Computed values

HSE06 predicts that ordered Cd0.5Zn0.5Se in P-4m2 (ε_biax = +2% in the (001) plane) has a theoretical smallest direct gap of 1.823 eV. Experiment gives unstrained Cd0.5Zn0.5Se (alloy, F-43m) a band gap of 2.1 eV (experimental value quoted from Adachi's 2009 compilation).